LaPt5 (P6/mmm): theory against experiment

Lattice constant a. Calculations give 5.447 Å with DFT (PBE), 5.421 Å with r2SCAN meta-GGA and 5.377 Å with DFT (PBEsol). In the lab it is 5.39 Å (quoted from Pearson's handbooks) and 5.393 Å.

Band gap. Calculations give 0.00 eV with rev-vdW-DF2, 0.00 eV with HSE06 hybrid DFT, 0.00 eV with PBEsol+SOC, 0.00 eV with DFT (PBE), 0.00 eV with DFT-LDA, 0.00 eV with DFT (PBEsol), 0.00 eV with LDA (VWN), 0.00 eV with optB88-vdW, 0.00 eV with revPBE, 0.00 eV with WC, 0.00 eV with PBE+SOC, 0.00 eV with r2SCAN meta-GGA, 0.00 eV with AM05 and 0.00 eV with WC+SOC. Measurements give 0 eV (CaCu5 type, a metal, no gap).

Lattice constant c. Calculations give 4.375 Å with DFT (PBEsol), 4.438 Å with DFT (PBE) and 4.407 Å with r2SCAN meta-GGA. Experiment gives 4.378 Å (Cu5Ca type) and 4.381 Å (polycrystal, X-ray diffraction).

Volume. Calculations give 18.41 Å³/atom with WC, 19.05 Å³/atom with r²SCAN-L, 19.01 Å³/atom with DFT (PBE), 19.16 Å³/atom with CHGNet 0.3.0 (machine-learned potential), 19.09 Å³/atom with MACE-MPA-0 (machine-learned potential), 18.44 Å³/atom with PET-OMAD-S (machine-learned potential), 19.11 Å³/atom with SevenNet-l3i5 (machine-learned potential), 19.29 Å³/atom with revPBE, 18.68 Å³/atom with r2SCAN meta-GGA, 18.01 Å³/atom with DFT-LDA, 19.04 Å³/atom with PW91, 18.27 Å³/atom with DFT (PBEsol), 19.11 Å³/atom with optB88-vdW and 19.49 Å³/atom with LAK. In the lab it is 18.42 Å³/atom (diffraction).